Simulation summary

| formula | symmetry | system | method | result | lab value |
|---|---|---|---|---|---|
| Na₂BiAcF₈ | Pmmm, No. 47 | - | r2SCAN | electrons per atom (filled shells, Ac 5f) 0.4; band centre from the valence band top (filled shells, Ac 5f) -2.54 eV; electrons per atom (filled shells, F 2p) 5.6; band centre from the valence band top (filled shells, F 2p) -2.40 eV | - |
| Ca₅AgCl₁₂ | C2/m, No. 12 | - | r2SCAN+rVV10 | electron density of states mass 14 m_e; effective density of conduction states at 300 K 1.3e+21 per cm³; distance to the next conduction band of its spin 4.55 eV; distance to the conduction bottom of the other spin 4.56 eV; hole mass within layers 49 m_e; hole density of states mass 12 m_e | - |
| ScCo4Zn8 | I4/mmm | - | r2SCAN | quadrupole coupling size (Co) 21.0 MHz; highest NQR line (Co) 4.48 MHz | - |
| ZnV₂O(PO₄)₂ | Pnma, No. 62 | - | r2SCAN+U | elastic constant (C11) 235 GPa; elastic constant (C12) 77.8 GPa; elastic constant (C13) 66.1 GPa; elastic constant (C22) 292 GPa; elastic constant (C23) 39.9 GPa; elastic constant (C33) 60.1 GPa | - |
| BaCaAgZn | Amm2, No. 38 | - | r2SCAN | volume 32 Å³/atom | - |
| Hf₂FeNiBi₂ | I-42d, No. 122 | Mössbauer hyperfine parameters of 57Fe | r2SCAN | isomer shift against α-iron (Fe) 0.20 mm/s; quadrupole splitting (Fe) 0.05 mm/s; field gradient Vzz (Fe) 0.28 ×10²¹ V/m²; field gradient's asymmetry (Fe) 0.00 | - |
| Y2W2Ge2C | C2/m | - | r2SCAN | states at the Fermi level per eV per atom of its element (Y 4d) 0.25; states at the Fermi level per eV per atom of its element (W 5d) 0.47; states at the Fermi level per eV per atom of its element (Ge 4s) 0.010; states at the Fermi level per eV per atom of its element (Ge 4p) 0.076; states at the Fermi level per eV per atom of its element (C 2p) 0.059 | - |
| CaMn2Bi2 | P-3m1 | - | r2SCAN+rVV10 | shear modulus 23.6 GPa; Young's modulus 60.0 GPa; Poisson ratio 0.27; density 6.82 g/cm³; hydrostatic bulk modulus 43.6 GPa; universal anisotropy index 0.46 | bulk modulus = 38.6 GPa (trigonal La2O3-type, single crystal, 296 K, single-crystal XRD compression curve) |
| MgPtIn | F-43m | - | r2SCAN | formation energy -0.7 eV/atom | - |
| Mg₃AgZn | Cmcm, No. 63 | - | r2SCAN | shear modulus 24.2 GPa; Young's modulus 63.3 GPa; Poisson ratio 0.31; density 4.38 g/cm³; hydrostatic bulk modulus 54.7 GPa; universal anisotropy index 5.9 | - |
| NdMoO₄Br | P-1, No. 2 | - | r2SCAN | formation energy -2.6 eV/atom | - |
| Sr₂Pt₄AuAs₃ | P-4m2, No. 115 | - | r2SCAN | permittivity at 633 nm (ε1) 4.5; permittivity at 633 nm (ε2) 16 | - |
| LaCo4P12 | Im-3 | - | r2SCAN | interband ε2 (3 eV) 22; interband ε2 (5 eV) 15 | - |
| ScPd₄Au | Cmmm, No. 65 | - | r2SCAN | elastic constant (C44) 78.6 GPa; elastic constant (C55) 77.3 GPa; elastic constant (C66) 85.9 GPa | - |
| V₆Cr₅Ru | Immm, No. 71 | - | r2SCAN | volume 13 Å³/atom | - |
| Mg4PdAu5 | C2/m | - | r2SCAN | interband ε2 (0.5 eV) 114; interband ε2 (0.75 eV) 60; interband ε2 (1 eV) 40; interband ε2 (1.25 eV) 24; interband ε2 (1.5 eV) 19; interband ε2 (2 eV) 11 | - |